{"compound": "potassium aurate", "space_group": "Pmmm", "method": "r²SCAN+rVV10", "calculated band gap [eV]": 1.52}
{"compound": "SnMgLi2Se4", "space_group": "P2/m", "method": "HSE06", "calculated band gap [eV]": 0.50, "measured": "SnMgLi2Se4 (orthorhombic): band gap = 2.62 eV"}
{"compound": "ZnSrCl4", "space_group": "I41/a", "method": "G0W0 with spin-orbit coupling", "calculated band gap [eV]": 7.49}
{"compound": "PdAg2Br6", "space_group": "C2", "method": "r²SCAN", "calculated band gap [eV]": 0.07}
{"compound": "Li2Pd3As2O12", "space_group": "P-1", "method": "r²SCAN", "calculated band gap [eV]": 1.67}
{"compound": "AgKO2", "space_group": "C2/m", "method": "r²SCAN+rVV10", "calculated band gap [eV]": 1.15}
{"compound": "CdBiO2I", "space_group": "Cmcm", "method": "G0W0 with spin-orbit coupling", "calculated band gap [eV]": 2.58, "measured": "CdBiO2I (alloy, I4/mmm): band gap = 2.52 eV (nanostructure, optical absorption edge)"}
{"compound": "La6Ge2As7", "space_group": "R-3", "system": "spin polarization neglected", "method": "r²SCAN", "calculated band gap [eV]": 0.00}
{"compound": "Li2SrSiO4", "space_group": "P3121", "method": "HSE06", "calculated band gap [eV]": 6.47}
{"compound": "LiSc2Al2Si2", "space_group": "C2/m", "method": "GGA-PBE", "calculated band gap [eV]": 0.00}
{"compound": "K2Mn(SeO3)2", "space_group": "R-3m", "method": "GGA-PBE", "calculated band gap [eV]": 2.05}
{"compound": "ZnLiKCl4", "space_group": "I-4", "method": "r²SCANh", "calculated band gap [eV]": 6.40}
{"compound": "lithium aluminum hydride", "space_group": "Cc", "method": "HSE06", "calculated band gap [eV]": 6.65}
{"compound": "NaBiTc2O6", "space_group": "R32", "method": "HSE06", "calculated band gap [eV]": 2.22}
{"compound": "Cu2PtIr3Zr2", "space_group": "Cmmm", "method": "r²SCAN", "calculated band gap [eV]": 0.00}
{"compound": "Cd2AgNa2O2F3", "space_group": "P4/nmm", "method": "HSE06", "calculated band gap [eV]": 1.36}
{"compound": "Al3CrY3Ge2", "space_group": "P-62m", "method": "GGA-PBE", "calculated band gap [eV]": 0.00}
{"compound": "Ca2AsCl", "space_group": "R-3m", "method": "DD-RSH-CAM with spin-orbit coupling", "calculated band gap [eV]": 2.53}
{"compound": "AgCdF3", "space_group": "R3c", "method": "HSE06", "calculated band gap [eV]": 3.13}
{"compound": "ScCaCsTe3", "space_group": "Cmcm", "method": "GGA-PBE", "calculated band gap [eV]": 1.01}
{"compound": "sodium magnesium fluoride", "space_group": "Pm-3m", "method": "HSE06", "calculated band gap [eV]": 8.27}
{"compound": "ordered Mg0.5Zn0.5Se0.5S0.5", "space_group": "P3m1", "method": "r²SCAN", "calculated band gap [eV]": 2.58}
{"compound": "SrGa2N2", "space_group": "P63/mmc", "method": "HSE06", "calculated band gap [eV]": 1.83}
{"compound": "NaIn2GaF6", "space_group": "Fm-3m", "method": "HSE06", "calculated band gap [eV]": 4.08}